First-principles data

Q: What does HSE06 give for Ag2ZnGeSe2S2 in C2?
A: The calculated electronic band gap is 1.3 eV.

Q: What does HSE06+D3 give for AgMgGaTe3 in Cm?
A: The calculated electronic band gap is 1.1 eV.

Q: What does HSE06 give for K16Na16ZrO3(TeO3)15 in P3?
A: The calculated electronic band gap is 4.2 eV.

Task: estimate the r2SCAN result for Sr2Al3Ge in Cm.
Answer: calculated electronic band gap 0.0 eV

Q: What does HSE06 give for RbKTe2 in Pmc21?
A: The calculated electronic band gap is 1.6 eV.

Task: estimate the r2SCAN result for CuMnHfS4 in Imma.
Answer: calculated electronic band gap 0.0 eV

Task: estimate the r²SCAN+rVV10 result for Na5TlF8 in Immm.
Answer: calculated electronic band gap 4.1 eV

Q: What does DD-RSH-CAM give for disilicon dinitride oxide in Cmc2_1?
A: The calculated electronic band gap is 8.2 eV.

Q: What does HSE06 give for HoO(NO3) in Aem2 (remark: 4f levels left out)?
A: The calculated electronic band gap is 4.5 eV.

Task: estimate the HSEsol result for orthorhombic ZnSnN2 in Pna21.
Answer: calculated electronic band gap 1.4 eV

Task: estimate the r2SCAN result for Ag16Mg8InGa7F56 in C2/m.
Answer: calculated electronic band gap 2.2 eV

Task: estimate the HSE06 result for ZrCuSiAs-type LaZnAsO in P4/nmm.
Answer: calculated electronic band gap 1.3 eV
In experiments on it, the band gap is 1.5 eV (tetragonal ZrCuSiAs-type, quoted from earlier work).

Task: estimate the HSE06 result for Cd2Si2Sb3P in C2.
Answer: calculated electronic band gap 1.1 eV

Task: estimate the PBEsol result for Hg3BeS4 in I-42m.
Answer: calculated electronic band gap 0.4 eV

Task: estimate the r²SCANh result for Zr3Al2N in P4_132.
Answer: calculated electronic band gap 0.0 eV

Q: What does DD-r²SCANH with spin-orbit coupling give for ordered CdTe0.2S0.8 in I-4m2?
A: The calculated electronic band gap is 1.6 eV.
Experimentally, CdTe0.2S0.8 (alloy, wurtzite, P63mc) has an optical gap of 2.0 eV (film, direct allowed transition, optical transmission).

Task: estimate the DD-RSH-CAM with spin-orbit coupling result for CdAlSbS in Pca2_1.
Answer: calculated electronic band gap 2.0 eV

Q: What does r²SCANh give for Mg3Zn12SiSe16 in I-4m2?
A: The calculated electronic band gap is 0.9 eV.

Task: estimate the HSE06 result for MgSiAsP in I2_12_12_1.
Answer: calculated electronic band gap 1.9 eV

Q: What does HSE06 give for BiRuSe in P21/c?
A: The calculated electronic band gap is 0.9 eV.

Task: estimate the r²SCANh result for YMg16In7P8N32 in Cm.
Answer: calculated electronic band gap 3.2 eV

Task: estimate the r2SCAN result for Ca35PdN12Te18 in P1.
Answer: calculated electronic band gap 0.8 eV

Task: estimate the G0W0 with spin-orbit coupling result for Pb5Bi2S8 in Cmcm.
Answer: calculated electronic band gap 0.5 eV

Q: What does HSE06 give for Li2Cr3TiO8 in C2/m?
A: The calculated electronic band gap is 1.6 eV.

Task: estimate the an optimally tuned hybrid with spin-orbit coupling result for ordered Mg0.75Cd0.25Se in Pmn2_1.
Answer: calculated electronic band gap 3.9 eV

Q: What does HSEsol give for LiPb11Sn4Te16 in Cm (no spin)?
A: The calculated electronic band gap is 0.0 eV.

Task: estimate the HSE06 result for Ag2CdGeSeS3 in Cm.
Answer: calculated electronic band gap 1.4 eV

Task: estimate the HSE06 result for YFeH4 in Cmcm.
Answer: calculated electronic band gap 0.1 eV

Task: estimate the r2SCAN result for Pt2InSb in P-6m2.
Answer: calculated electronic band gap 0.0 eV

Q: What does HSE06 give for calcium fluoride in Fm-3m?
A: The calculated electronic band gap is 9.5 eV.
In experiments on it, the band gap is 12.0 eV (298 K).

Q: What does r²SCAN+rVV10 give for BiGaO3 in R3c?
A: The calculated electronic band gap is 3.5 eV.

Task: estimate the HSE06 result for luzonite Ga0.75Al0.25As.
Answer: calculated electronic band gap 1.8 eV
Experiment gives Ga0.75Al0.25As (alloy, F-43m) a band gap of 1.81 eV (film, 300 K, direct, reflectivity).